Simulation summary

Compound & Symmetry & Case & Theory & Remark & Atomic volume [Å3/atom] & lab value \\
\hline
tetragonal CdFeMnPb & #99 & pressurized to 4.5 GPa & GGA-PBEsol & - & 16.5 & - \\
monoclinic HfPtS$_{2}$Te$_{2}$ & #6 & - & rev-vdW-DF2 & - & 24.0 & - \\
rhombohedral nickel trialuminide & #166 & ε_[0001] = +1.5%, uniaxial & r²SCAN & - & 14.1 & - \\
Ruddlesden–Popper Ba$_{3}$O$_{7}$Sn$_{2}$ & - & - & rigid-ion Morse (force field) & - & 15.4 & - \\
BaCl2 & Pnma & - & MACE-MPA-0 (machine-learned potential) & - & 30.9 & volume 29.24 Å³/atom (diffraction) \\
AgO2 & Fd-3m & - & WC & - & 15.0 & - \\
monoclinic Al$_{2}$Ge$_{3}$N$_{8}$Zn$_{3}$ & #6 & ε_[100] = -2.4%, uniaxial & MACE-MPA-0 (machine-learned potential) & - & 12.2 & - \\
SnGe2Si2 & R3m & - & PET-OMAD-S (machine-learned potential) & - & 23.5 & - \\
Cd2Zn3Se5 & R3m & - & DFT-LDA & - & 24.0 & - \\
Y3ScCu4 & Im-3m & -1.5% biaxial strain in the (001) plane & GGA-PBE & - & 19.9 & - \\
trigonal AsGa$_{3}$NP & #156 & - & GGA-PBE & - & 18.8 & - \\
orthorhombic CrN$_{2}$W & #25 & ε_[010] = +1%, uniaxial & r²SCAN & - & 9.2 & - \\
tetragonal O$_{6}$SnSrTi$_{2}$ & #123 & pressurized to 8 GPa & GGA-PBEsol & - & 11.4 & - \\
YInSi2O7 & C2 & - & GGA-PBE & - & 12.8 & - \\
hexagonal B$_{4}$Ce$_{2}$Pt$_{3}$Ru$_{3}$ & #191 & ε_[0001] = -0.75%, uniaxial & GGA-PBEsol & - & 13.4 & - \\
rhombohedral Al$_{2}$NP & #160 & ε_[1$\bar{1}$00] = -0.8%, uniaxial & BLYP & - & 16.0 & - \\
trigonal Al$_{3}$AsInN$_{3}$ & #156 & - & optB88-vdW & - & 14.9 & - \\
trigonal C$_{3}$Ge$_{5}$ & #156 & pressurized to 4 GPa & GFN1-xTB (tight binding) & - & 15.8 & - \\
tetragonal GeS$_{4}$Si & #82 & ε_[110] = +2.4%, uniaxial & RPBE & - & 26.4 & - \\
rhombohedral BiGe$_{2}$Sb$_{3}$Se$_{8}$ & #160 & - & DFT-LDA & - & 24.9 & - \\
trigonal AlN$_{2}$Sc & #156 & pressurized to 3 GPa & PET-MAD-S 1.6 (machine-learned potential) & - & 12.2 & - \\
cubic barium zirconate & - & ε_[001] = +1.5%, uniaxial & r²SCAN & - & 15.0 & unstrained BaZrO3 (Pm-3m): volume 14.73 Å³/atom (diffraction) \\
BaSrTi2O6 & Pm & +3% uniaxial strain along [100] & PET-OMAD-S (machine-learned potential) & - & 12.4 & - \\
cubic GePtZr & #216 & - & SCAN & - & 19.1 & GePtZr (Pnma): volume 16.91 Å³/atom (295 K, diffraction) \\
hexagonal Cl$_{2}$Eu$_{7}$F$_{12}$ & #174 & - & PBE+U & - & 16.9 & - \\
thiogallate-type cadmium thioaluminate & - & - & rev-vdW-DF2 & - & 22.5 & volume 22.82 Å³/atom (diffraction) \\
monoclinic As$_{6}$H$_{12}$O$_{4}$Pd & #12 & - & r2SCAN+rVV10 & doubtful: two programs disagree under rev-vdW-DF2 & 13.9 & - \\
MoSi2-type CuHf$_{2}$ & - & - & SevenNet-l3i5 (machine-learned potential) & - & 18.7 & volume 18.64 Å³/atom (diffraction) \\
hexagonal tin dioxide & #180 & - & rigid-ion Morse (force field) & - & 24.0 & SnO2 (P42/mnm): volume 11.91 Å³/atom (diffraction) \\
cubic Hg$_{3}$La & #221 & - & PET-OMAD-S (machine-learned potential) & - & 25.6 & - \\
rhombohedral Co$_{4}$Gd$_{13}$Mg$_{7}$ & #160 & - & PBE+U & - & 26.2 & - \\
orthorhombic CrO$_{4}$Sr$_{2}$ & #69 & - & GGA-PBEsol & not the ground state; doubtful: it relaxed to a cell whose proportions differ from the given one's by over 8% & 12.6 & CrO4Sr2 (Pna21): volume 14.80 Å³/atom (diffraction) \\